Calculated properties

Cd<sub>3</sub>BeMg<sub>2</sub>S<sub>6</sub> (P3m1) by PET-OMat-S (machine-learned potential) => shear modulus (Hill average) 15.69 GPa, Young's modulus (Hill average) 43.07 GPa, elastic constant C11 72.92 GPa, elastic constant C12 48.57 GPa, elastic constant C13 39.76 GPa, elastic constant C33 107.8 GPa
AgCu<sub>2</sub>Ti<sub>3</sub>S<sub>8</sub> (R-3m) by HSE06 hybrid DFT => density of states within about 0.4 eV of the Fermi level 0.243 states/eV per atom
AlZn<sub>7</sub> (Fm-3m) by HSE06 hybrid DFT => calculated band gap 0.00 eV
NiHfSi<sub>3</sub> (Cmmm) by BEEF-vdW => formation energy -0.48 eV/atom
Zn<sub>4</sub>S<sub>3</sub>Te (R3m), at 4 GPa by HSE06 hybrid DFT => calculated band gap 1.27 eV
Al<sub>4</sub>Ru<sub>5</sub>Nb (P4/mmm), at 1.5 GPa by r2SCAN meta-GGA => calculated band gap 0.00 eV
Tl<sub>2</sub>O<sub>2</sub>ClBr (Pmm2) by vdW-DF-C09 (remark: doubtful) => hole mass (harmonic mean over directions) 1.868 m_e
hexagonal tungsten disilicide, -1.6% [1-100] uniaxial strain by r2SCAN meta-GGA => volume 13.2 Å³/atom; vs experiment: unstrained WSi2 (I4/mmm): volume = 13.48 Å³/atom (diffraction)
Al<sub>8</sub>PAs<sub>5</sub>Sb<sub>2</sub> (R3m), +1% biaxial strain parallel to (11-20) by HSE06 hybrid DFT => volume 24.4 Å³/atom
BaCuMnS3 (P21/m) by DFT (PBEsol) => net magnetic moment 0.66 μB/atom
CF<sub>4</sub> (carbon tetrafluoride) (C2/c), at 2 GPa by PET-OMAD-S+D3(BJ) (machine-learned potential) => volume 11.3 Å³/atom; vs experiment: CF4 (C2/c) at ambient pressure: volume = 13.28 Å³/atom (diffraction)
Cd4ZnSTeSe3 (C2), +2.4% uniaxial strain along [010], other dimensions held by PET-OMAD-S (machine-learned potential) => energy relative to the unstrained cell 3.085 meV/atom, uniaxial stress, positive in tension 1.504 GPa